Calculated properties

| compound | symmetry | system | theory | remark | result | expt. |
|---|---|---|---|---|---|---|
| Nb2Ti2ZrHfN6 | P3m1 | -1.2% (0001) biaxial strain | DFT-PBEsol | - | out-of-plane strain normal to (0001) 1.044 % | - |
| InScO3 | R3c | -4.5% (0001) biaxial strain | PET-OMAD-S (machine-learned potential) | - | average volume per atom 11.7 Å³ per atom | - |
| Zn4MgSe3Te2 | R3m | - | SCAN | - | hole effective mass (harmonic mean over directions) 0.274 m_e | - |
| Sn3Si3CGe5 | P3m1 | - | SCAN | - | DOS within ~0.4 eV of EF 0.098 states/eV per atom | - |
| Al2GaCo2 | P3m1 | - | DFT-PBE | - | DOS within ~0.2 eV of EF 0.794 states/eV per atom | - |
| Hg5S4Se | I-4m2 | - | PET-OMAD-S (machine-learned potential) | - | compression modulus 56 GPa | - |
| Hf5SiN8 | R-3m | - | HSE06@PBE | - | theoretical Eg (direct) 2.481 eV | - |
| BaGa2As2 | P21/c | at 1.5 GPa | DFT-PBEsol | - | unit-cell parameter a 7.347 Å; b 9.700 Å; unit cell dimension c 7.598 Å; calculated density 5.798 g/cm3; average distance from each atom to its closest neighbor 2.644 Å; shortest center-to-vertex distance in the As coordination polyhedron 2.498 Å | BaGa2As2 (P21/c): a = 7.495 Å (single crystal, single-crystal X-ray diffraction, on the paper's own axes); BaGa2As2 (phase not stated) at ambient pressure: density 5.53 g/cm³ (200 K, calculated from X-ray cell) |
| PdCo2 | P-3m1 | -1% (0001) biaxial strain | DFT-PBEsol | without LO-TO splitting | highest optical phonon frequency at Γ 298 cm⁻¹ | - |
| C11b Cr2Al | I4/mmm | -1% uniaxial strain along [110] | CHGNet 0.3.0 (machine-learned potential) | without LO-TO splitting | highest optical phonon frequency at Γ 323 cm⁻¹ | - |
| antiperovskite Na3OI | - | -1.2% (001) biaxial strain | WC | - | theoretical bandgap energy 2.01 eV | - |
| rock-salt CdTe | - | -4.5% (001) biaxial strain | PBE+D3(BJ) | - | DOS within ~0.2 eV of EF 0.345 states/eV per atom; mean magnitude of the group velocity on the Fermi surface 6.785 10⁵ m/s; E_strain 48.51 meV atom⁻¹; average in-plane stress (σxx + σyy)/2 (tensile > 0) -7.132 GPa | - |
| SnGeTe2 | C2/m | R-3m order | PET-MAD-S 1.6 (machine-learned potential) | - | energy per atom referenced to the C2/m atomic arrangement -5.658 meV atom⁻¹ | - |
| BiInPt2 | Pmn2_1 | - | PET-OMAD-S (machine-learned potential) | doubtful: it relaxed to a cell whose proportions differ from the given one's by over 8% | lowest Γ-point phonon frequency excluding acoustic modes (imaginary reported as negative) 53.23 cm⁻¹ | - |
| Pb2TeS | P4/mmm | strained +5.4% in shear between [110] and [001] | DFT-PBE | - | E_strain 4.386 meV atom⁻¹; shearing stress 0.826 GPa | - |
| InBN2 | P3m1 | - | DFT-PBEsol | without LO-TO splitting | highest optical phonon frequency at Γ 1136 cm⁻¹ | - |